Calculated properties

Pd2PtSn2 (100) [Cmc21, #36], slab thickness = 8.6 Å | LDA | calculated band gap: 0.00 eV
AuNiBi2 [P-3m1, #164] | HSEsol+SOC | calculated band gap: 0.00 eV
ordered Cd0.6Zn0.4Te [Cm, #8] | HISS | calculated band gap: 2.02 eV; vs experiment: Cd0.6Zn0.4Te (alloy, F-43m): band gap = 1.84 eV (film, 4.5 K, exciton photoluminescence plus binding energy)
Ru3Ir8 [C2/m, #12] | LDA | calculated band gap: 0.00 eV
LiFeCl4 (100) [I-4, #82], slab thickness = 11.1 Å | SCAN+rVV10 | calculated band gap: 1.75 eV
NbRh [P2/m, #10] | HSE03 | calculated band gap: 0.00 eV; vs experiment: NbRh (L1_0, P4/mmm): band gap = 0 eV (a metal, no gap)
ordered PbSe0.5Te0.5 (110) [P2/m, #10], slab thickness = 11.5 Å | HSE06 | calculated band gap: 1.06 eV; vs experiment: bulk PbSe0.5Te0.5 (alloy, Fm-3m): band gap = 0.3 eV (300 K, optical gap)
HgSnS [P21/m], (010) surface, 9.9 Å film | HSEsol | calculated band gap: 0.33 eV
Sc3PdAg2 [P4/mmm, #123] | HISS | calculated band gap: 0.00 eV
Rb2AuCl (10-10) [R-3m, #166], slab thickness = 5.4 Å | HSE06 | calculated band gap: 3.04 eV
YCuP (110) [I41md, #109], slab thickness = 4.1 Å | HSE06 | calculated band gap: 0.00 eV
In2GaAs2Sb (100) [I-4m2, #119], slab thickness = 8.6 Å | vdW-DF2 | calculated band gap: 0.32 eV
La2NiCuO6 [R-3] | r2SCAN | calculated band gap: 0.00 eV
ordered CrSn0.5Si1.5 [C2, #5] | PBEsol (remark: doubtful: the gap is so narrow that the bands may be crossed or inverted) | calculated band gap: 0.11 eV
Zr2TiNb2N5 (110) [I4mm, #107], slab thickness = 6.6 Å | HSE12s | calculated band gap: 0.00 eV
Ca2Pd4InSn, (10-10)-cut slab, ~8 Å thick | HSE06 | calculated band gap: 0.00 eV